{"compound": "Pd₃AuY₂", "space_group": "P4mm, No. 99", "system": "+1.5% uniaxial deformation along [100]", "method": "HSE", "theoretical electronic band gap [eV]": 0.00}
{"compound": "W₃ZrSi₂", "space_group": "Fmm2, No. 42", "method": "SOGGA11", "N(E) within ~0.2 eV of EF [states/eV per atom]": 0.774}
{"compound": "TiW2Mn", "space_group": "P4/nmm", "method": "GGA-PBEsol", "E_f [eV atom⁻¹]": -0.13}
{"compound": "C₂₄H₁₈N₆", "space_group": "P1̄, No. 2", "method": "HSE06+D3", "atomic volume [A^3/atom]": 10.0, "experimental value": "volume = 10.20 Å³/atom (298 K, diffraction)"}